Ta₄Ir (#87), (100)-oriented surface, 10.7 Å thick film by r²SCAN -> electron work function 3.83 eV
Sc₂CuGa₂ (#127), (100)-oriented surface, 12.9 Å thick film by LDA -> electron work function 3.29 eV
ordered ZrS₁.₇₅Se₀.₂₅, P_S center (site 3 of 3) in a sheet, 1/21 substitution by PBEsol (remark: doubtful) -> electron work function 6.31 eV
RhCo (P4/mmm), (110) surface, 9.2 Å film by LDA -> electron work function 5.19 eV
Pd5Se4 (P21/c), (010) surface, 9.2 Å film by optB88-vdW -> electron work function 5.11 eV
Ir₂In₃, film, in (0001) orientation,, ca. 11 Å thick, outermost indium exchanged for gallium by HSE06 -> electron work function 4.81 eV
MgTi (#129), (101)-oriented surface, 8.2 Å thick film by r2SCAN+rVV10 -> electron work function 3.66 eV
Fe₇Si (#139), (100)-oriented surface, 7.9 Å thick film by HSE06 (remark: doubtful) -> electron work function 4.77 eV
Fe₅Rh (#12), (100)-oriented surface, 4.3 Å thick film by r²SCAN -> electron work function 3.61 eV
Sc₄PS₄ (#87), (110)-oriented surface, 5.8 Å thick film by r²SCAN -> electron work function 3.65 eV
Nb₅Te₄ (#87), (110)-oriented surface, 21.8 Å thick film by PBEsol -> electron work function 3.85 eV
La₅Zn₄Al (#123), (101)-oriented surface, 10.9 Å thick film by r2SCAN+SOC -> electron work function 3.11 eV
inverse trirutile Cr₂WO₆, (100)-oriented surface, 6.8 Å thick film by PBEsol (remark: not the ground state) -> electron work function 5.39 eV
BaNi2Si, (100) film, about 10 Å thick, with La for the outermost Ba by PBEsol -> electron work function 3.55 eV
CoPtNiAl (#160), (112̄0)-oriented surface, 5.4 Å thick film by r²SCAN -> electron work function 4.61 eV
Cu₇Al₃ (#12), (100)-oriented surface, 19.2 Å thick film by r2SCAN+D4 -> electron work function 4.26 eV
SrRhZn, (100) film, about 9 Å thick (on the ordered crystal's own axes), with Co for the outermost Rh by rVV10 -> electron work function 3.33 eV
ZrNb₃C₂N₂ (#123), (110)-oriented surface, 4.5 Å thick film by PBEsol -> electron work function 3.19 eV
Sc₃Au₂Ga₄ (#12), (001)-oriented surface, 14.6 Å thick film by r2SCAN+SOC -> electron work function 4.13 eV
Co₃Pt (#139), (100)-oriented surface, 9.0 Å thick film by HSEsol (remark: doubtful: the cells may be in different spin or electronic states, so their differences needn't come from the stated change) -> electron work function 4.55 eV
SrRh2Ga2 (P4/nmm), (100) surface, 6.5 Å film by HSE06 -> electron work function 3.68 eV
Nb₆WPd (#139), (100)-oriented surface, 11.4 Å thick film by HSE06 -> electron work function 4.34 eV
Pt₄Pd₄Zn (#139), (110)-oriented surface, 11.6 Å thick film by LDA -> electron work function 5.51 eV
Ti₂VC₂ (#12), (001)-oriented surface, 22.1 Å thick film by HSE06 -> electron work function 2.58 eV
BaCu (#166), (112̄0)-oriented surface, 8.7 Å thick film by r2SCAN+SOC -> electron work function 2.45 eV [observed: BaCu (P63/mmc): work function 2.5 eV]
Zn₂Al₃ (#164), (112̄0)-oriented surface, 9.8 Å thick film by HSE06 -> electron work function 4.19 eV
YZrGe, film, in (100) orientation,, thickness ≈ 8 Å, indices referred to the ordered cell by PBEsol -> electron work function 3.41 eV
PtAg8 (I4/mmm), (001) surface, 8.0 Å film by r2SCAN+SOC -> electron work function 4.32 eV
Ru₂Co₂NiSi₁₀, film, in (110) orientation,, ~9 Å thick, indexed on the ordered crystal's axes, outermost Co replaced by Ir by r²SCAN -> electron work function 4.91 eV
Ga₃SeS₂, Pb_Ga center (site 4 of 6) in a sheet, 1/18 substitution by LDA (remark: doubtful) -> electron work function 4.86 eV
CaMnRuGe₂ (#119), (100)-oriented surface, 6.0 Å thick film by PBEsol -> electron work function 4.06 eV
germanium phosphide (GeP), neutral P_Ge center in a sheet, 48 atoms per supercell by PBEsol -> electron work function 4.32 eV